{"formula": "L10-ordered FeAu", "experiment": "FeAu (P4/mmm): ordered moment 2.5 μB (film, for Fe)", "xc": "PBEsol", "elastic stiffness coefficient c12 [GPa]": 125.4, "elastic stiffness coefficient c13 [GPa]": 157.7, "elastic stiffness coefficient c33 [GPa]": 215.4, "elastic stiffness coefficient c44 [GPa]": 87.89, "max. atomic spin moment ms [μB]": 2.890, "Poisson's ratio (Voigt–Reuss–Hill average)": 0.358}
{"formula": "TiCo2Ga", "sg": "Fm-3m", "xc": "PBEsol", "elastic stiffness coefficient c12 [GPa]": 168.4, "elastic stiffness coefficient c44 [GPa]": 126.7, "max. atomic spin moment ms [μB]": 0.582, "Poisson's ratio (Voigt–Reuss–Hill average)": 0.307, "longitudinal acoustic velocity (polycrystalline average) [km/s]": 6.294, "polycrystalline shear wave velocity [km/s]": 3.320}